TM predicts that tetragonal SrSnP in P4/nmm has a cell volume per atom of 27.9 Å³/atom.
PET-MAD-S 1.6 (machine-learned potential) predicts that rhombohedral BaCaBiBr in R-3m has a cell volume per atom of 39.8 Å³/atom.
As measured, PdSi (Pnma) has a volume of 14.51 Å³/atom (diffraction). MS0 gives orthorhombic palladium monosilicide a cell volume per atom of 14.5 Å³/atom.
optPBE-vdW gives orthorhombic WPd₂ in Immm a cell volume per atom of 15.3 Å³/atom.
WC predicts that trigonal Zn₂In₃ in P-3m1 has a cell volume per atom of 22.4 Å³/atom.
r2SCAN predicts that trigonal SrMgAu₂Zn₂ in P-3m1 has a cell volume per atom of 21.1 Å³/atom.
vdW-DF3-opt1 predicts that tetragonal WGe₂ (tungsten digermanide) in I4/mmm has a cell volume per atom of 14.9 Å³/atom.
r2SCAN gives MgZn3O4 in R-3m (at 8 GPa) a cell volume per atom of 9.3 Å³/atom.
Experiment gives Mo (Im-3m) a volume of 15.58 Å³/atom (diffraction). LDA gives A15 molybdenum a cell volume per atom of 15.2 Å³/atom.
r2SCAN predicts that tetragonal MoPt₃Cu₂ in P4/mmm has a cell volume per atom of 14.0 Å³/atom.
Measurements on TaO (Fm-3m) find a volume of 10.50 Å³/atom (diffraction). AM05 predicts that rhombohedral TaO (tantalum(II) oxide) in R-3m has a cell volume per atom of 10.8 Å³/atom.
Experiment gives Mg3La (Fm-3m) a volume of 26.29 Å³/atom (diffraction). r2SCAN+SOC predicts that tetragonal Mg₃La in I4/mmm has a cell volume per atom of 27.3 Å³/atom.